## Ni4CoFe5(110) (space group P2/m, monoclinic), 8.5 Å film
DFT-PBEsol results
density of states within about 0.2 eV of the Fermi level: 0.973 states/eV per atom
spin polarisation near the Fermi level: -54.95 %
largest spin moment on one atom: 2.894 μB

## NbMoTe4 (space group P-6m2, hexagonal), W(Mo), 1 in 4
rVV10 results
lattice constant a: 3.670 Å
lattice constant c: 14.04 Å
mean distance from the doped site to its 6 nearest neighbours: 2.779 Å
change in volume per atom: 0.064 %

## Li2BaGeS4(100) (space group I-42m, tetragonal), 6.7 Å film
DFT-r2SCAN results
ionization energy: 6.39 eV

## GeSiO4 (space group P21), (001) surface, 21.4 Å film
PBE0@PBE results
calculated band gap: 5.24 eV

## W3GeSi5 (space group Fmm2, orthorhombic), neutral V(W) (next to 1 Ge and 9 Si), 27-atom cell
DFT (LDA) results
density of states within about 0.4 eV of the Fermi level: 0.174 states/eV per atom

## Bi3SbTe6 (space group Cm), As substituting for Te (site 1 of 6), 1 in 18
PBE+D3(BJ) results
substitution energy: 0.87 eV

## CuZrSi2(100) (space group P4/nmm, tetragonal), 7.4 Å film
DFT-PBE results
work function: 4.31 eV

## C54 TiSi2(001) (space group Fddd, orthorhombic), 10.7 Å film
DFT-PBE results
density of states within about 0.2 eV of the Fermi level: 0.588 states/eV per atom

## PbSb2O6-type SrSb2O6(11-20), 10.7 Å film
PET-OMat-S+D3(BJ) (machine-learned potential) results
surface energy: 1.41 J/m2

## β-GaAlO3 (space group C2/m), (100) surface, 17.7 Å film
PBE0@PBE results
calculated smallest direct gap: 5.509 eV
lab value: GaAlO3 (alloy, R-3c): band gap 6.45 eV (film, XPS energy-loss onset)

## ordered InTe0.5Se0.25S0.25 (space group Pm, monoclinic), free-standing 2D crystal, 2 layers
DFT (LDA) results
hole mass (harmonic mean over directions): 1.524 m_e

## ordered Mg0.5Zn0.5S0.5Se0.5(11-20) (space group P3m1, trigonal), 10.0 Å film
DFT-PBEsol results
electron affinity: 3.56 eV

## NbTa5(100) (space group P2/m, monoclinic), 8.5 Å film
DFT-PBE results
work function: 3.33 eV

## MgSb2(010) (space group P21/m, monoclinic), 6.0 Å film
optB88-vdW results
work function: 4.00 eV

## Ni2AsBi (space group P-6m2, hexagonal)
DFT-PBEsol results
elastic constant C13: 107.3 GPa
elastic constant C33: 155.9 GPa
elastic constant C44: 39.71 GPa
Poisson's ratio (Hill average): 0.373
longitudinal speed of sound in a polycrystal: 4.107 km/s
transverse speed of sound in a polycrystal: 1.847 km/s

## ordered Sn0.125Ge0.625Si0.25 (space group P3m1, trigonal), P(Sn), 1 in 4
DFT-r2SCAN results
density of states within about 0.4 eV of the Fermi level: 0.119 states/eV per atom

## HgNa4P2 (space group R-3m, rhombohedral), Sn(P), 1 in 8
DFT-PBEsol results
substitution energy: 1.36 eV

## LuAuSn (space group F-43m), (110) surface, 9.3 Å film
DFT-PBE results
remark: doubtful
work function: 3.63 eV

## NbSe2Br2 (space group P-1, triclinic), free-standing 2D crystal, 2 layers
DFT-PBEsol results
remark: doubtful
hole mass (harmonic mean over directions): 3.379 m_e

## ordered Sn0.5Si0.5O2(110) (space group C2221, orthorhombic), 5.1 Å film
DFT-r2SCAN results
ionization energy: 8.61 eV

## AuIn, (110) film, about 8 Å thick
DFT-PBEsol results
calculated band gap: 0.00 eV

## niccolite (NiAs)
DFT-PBEsol results
volume: 14.2 Å³/atom
lab value: volume 14.07 Å³/atom (diffraction)

## Si4Ge3C (space group P-43m, cubic)
PET-OMAD-S (machine-learned potential) results
highest zone-centre vibration of the computed cell: 572.9 cm⁻¹
energy of mixing from SiC and SiGe in the F-43m structure: 223.2 meV/atom

## β-ZrNCl, free-standing 2D crystal, 1 layer
DFT (LDA) results
hole mass (harmonic mean over directions): 3.594 m_e

## ordered In0.25Ga0.75Sb0.5As0.5 (space group Amm2, orthorhombic)
PET-OMat-S (machine-learned potential) results
volume: 28.4 Å³/atom

## HfO2, (100)-oriented slab, about 12 Å thick
DFT-PBEsol results
ionization energy: 7.70 eV

## ordered In0.5Ga0.5Te(11-20) (space group R-3m, rhombohedral), 8.6 Å film
DFT-PBE results
ionization energy: 4.99 eV

## InN
DFT-PBE results
volume: 16.3 Å³/atom
lab value: volume 15.39 Å³/atom (diffraction)

## FeNaO2 (space group R-3m, rhombohedral)
PET-OMat-S (machine-learned potential) results
volume: 11.0 Å³/atom
lab value: FeNaO2 (Pna21): volume 13.60 Å³/atom (diffraction)

## AlGa2As3(100) (space group Imm2, orthorhombic), 8.1 Å film
rSCAN results
electron affinity: 4.05 eV

## Al3Pd4Ge (space group R3, rhombohedral), Ga(Ge), 1 in 4
DFT-PBEsol results
lattice constant a: 6.891 Å
lattice constant c: 8.402 Å
mean distance from the doped site to its 7 nearest neighbours: 2.615 Å
change in volume per atom: -0.267 %

## CoNi6 (space group C2/m)
MEAM (force field) results
remark: without LO-TO splitting
top optical phonon: 291 cm-1